Compound  Space group  System  observed  Method  Remark  Result
monoclinic RuNi3Si4  Pm  +1% biaxial strain in the (001) plane  -  DFT-PBE  -  maximum first-shell Si–neighbour separation r_max 2.660 Å; strain perpendicular to the (001) plane -0.823 %
chalcopyrite MgSiAs2  -  -  -  DFT-PBEsol  doubtful  orientationally averaged electronic relative permittivity εr,∞ 10.33; n∞ (orientational average) 3.213
hexagonal ordered W0.5Mo0.5S2  P-6m2  -1.5% biaxial strain in the (0001) plane  -  optB88-vdW  -  hole eff. mass (directional harmonic avg.) 0.742 m0
trigonal VSi4C5  P3m1  -  -  DFT-PBE  -  electronic DOS in a window of about ±0.2 eV centered on the Fermi energy 0.188 states/eV per atom; spin polarisation in the vicinity of the Fermi level 5.91 %; maximum spin magnetic moment on a single atom 0.709 Bohr magnetons
ilmenite-type MnSnO3  R-3  at 9 GPa  MnSnO3 (R-3) at ambient pressure: volume 12.02 Å³/atom (diffraction)  SevenNet-0 (machine-learned potential)  -  mean atomic volume 11.8 Å^3/atom
rhombohedral La3Rh2  R-3  -  -  DFT (LDA)  -  electronic DOS in a window of about ±0.4 eV centered on the Fermi energy 0.838 states/eV per atom
orthorhombic Nb3W3Al2  Pmm2  -  -  DFT-PBEsol  -  electronic DOS in a window of about ±0.2 eV centered on the Fermi energy 0.880 states/eV per atom
tetragonal PbZrO3  I4/m  -  -  MS2  -  hole eff. mass (directional harmonic avg.) 1.144 m0
rhombohedral ordered Ge0.5Si5.5C  R3m  -2.4% biaxial strain in the (0001) plane  -  DFT-PBEsol  -  strain perpendicular to the (0001) plane 1.342 %
monoclinic SnSSe  P2/m  +3% uniaxial strain along [001], other dimensions held  SnSSe (alloy, P-3m1): band gap 1.59 eV (nanostructure, diffuse reflectance)  B3LYP  -  calculated band-gap energy 1.72 eV
beta-Si3N4  -  started as P63  volume 10.40 Å³/atom (295 K, diffraction)  AM05  -  mean atomic volume 10.5 Å^3/atom
Rb5Cl4I  P4/mmm  at 0.5 GPa  -  DFT-PBE  without LO-TO splitting  highest Γ-point phonon frequency 162 cm-1
SnO  Pmn21  +2.4% biaxial strain in the (010) plane  -  rVV10  -  maximum first-shell O–neighbour separation r_max 2.196 Å; strain perpendicular to the (010) plane -1.298 %
orthorhombic ordered Cs0.5Rb0.5MnF5  Pmc2_1  -  -  DFT (r2SCAN)  -  total magnetic moment per atom 0.43 μB per atom
hexagonal Rh6AgNi  P-6m2  -  -  DFT-PBEsol  -  mass density 11.94 g/cc; average nearest-neighbor distance 2.653 Å; cell parameter a 5.378 Å; c-axis lattice parameter 4.354 Å; mean bond length between the Rh site and its 12 nearest neighbours 2.682 Å
tetragonal Mg3S2Se  I4/mmm  -  -  PET-OMat-S (machine-learned potential)  -  mean atomic volume 18.9 Å^3/atom
trigonal Cu2InScO4  P-3m1  -  -  GW (G0W0 from PBEsol)  -  calculated band-gap energy 1.84 eV
Mg4SiGe  P4/mmm  +1.5% uniaxial strain along [100]  -  r2SCAN+D3(BJ)  -  total energy per atom referenced to zero strain 1.745 meV/atom; axial stress under uniaxial loading (tensile positive) 1.745 GPa
CoNiGeSi  Pmm2  -3% biaxial strain in the (100) plane  -  rev-vdW-DF2  doubtful: it relaxed to a cell whose proportions differ from the given one's by over 8%  electronic DOS in a window of about ±0.2 eV centered on the Fermi energy 0.580 states/eV per atom; average Fermi velocity 2.964 10⁵ m/s; total energy per atom referenced to zero strain 12.14 meV/atom; half-trace of the in-plane stress tensor (compression negative) -5.456 GPa
rhombohedral InCu3O2  R-3m  at 10 GPa  -  DFT-PBEsol  -  mean atomic volume 13.6 Å^3/atom
tetragonal TiN  I4/mmm  -  TiN (rock-salt (B1), Fm-3m): band gap 0 eV (a metal, no gap)  PBE+D3(BJ)  -  calculated band-gap energy 0.00 eV
orthorhombic NbW3S8  Imm2  -3% biaxial strain in the (010) plane, other dimensions held  -  r2SCAN+D3(BJ)  -  electronic DOS in a window of about ±0.4 eV centered on the Fermi energy 0.261 states/eV per atom; total energy per atom referenced to zero strain 32.97 meV/atom; half-trace of the in-plane stress tensor (compression negative) -10.08 GPa
tetragonal ordered Al0.75In0.25  I4/mmm  +1% biaxial strain in the (001) plane  -  RPBE  doubtful: the k-mesh, or the interpolation on it, may be too coarse  mean atomic volume 19.8 Å^3/atom
trigonal ordered Ge0.25Si0.75O2  P312  -  -  DFT-PBEsol  -  mean atomic volume 16.3 Å^3/atom
orthorhombic Si8CGe7  Amm2  -2% uniaxial strain along [100]  -  DFT (LDA)  -  electronic DOS in a window of about ±0.4 eV centered on the Fermi energy 0.067 states/eV per atom
InAlNSb  R3m  -2.25% uniaxial strain along [1-100]  -  DFT-PBE  -  electronic DOS in a window of about ±0.2 eV centered on the Fermi energy 0.241 states/eV per atom; axial stress under uniaxial loading (tensile positive) -0.961 GPa
rhombohedral ordered Ta0.5Nb0.5Fe2In  R-3m  +1.2% biaxial strain in the (0001) plane  -  DFT-PBE  -  total energy per atom referenced to zero strain 4.448 meV/atom; half-trace of the in-plane stress tensor (compression negative) 4.367 GPa
orthorhombic ordered Mg0.5Cd0.5F2  Cmmm  +1.5% biaxial strain in the (010) plane  -  PET-OMAD-S (machine-learned potential)  without LO-TO splitting  highest Γ-point phonon frequency 468 cm-1
orthorhombic ordered Sn0.5Ge0.5O2  Pnc2  -1.5% biaxial strain in the (001) plane  -  revTPSS  doubtful  hole eff. mass (directional harmonic avg.) 2.268 m0
hexagonal W3Mn3Pt2  P-6m2  +3% biaxial strain in the (11-20) plane  -  DFT-PBEsol  -  cell parameter a 5.562 Å; c-axis lattice parameter 4.364 Å; mass density 16.15 g/cc; average nearest-neighbor distance 2.564 Å; shortest bond length from Mn to its first coordination sphere 2.451 Å; maximum first-shell Mn–neighbour separation r_max 3.078 Å
tetragonal FeCoNiPt  P4/mmm  -  -  DFT-PBEsol  -  mean atomic volume 12.0 Å^3/atom
Cd4ZnHgTe6  Pm  +0.75% uniaxial strain along [010]  -  DFT (r2SCAN)  -  cell parameter a 7.922 Å; unit-cell edge length b 4.616 Å; c-axis lattice parameter 11.22 Å; mass density 5.994 g/cc; average nearest-neighbor distance 2.777 Å; shortest bond length from Te to its first coordination sphere 2.659 Å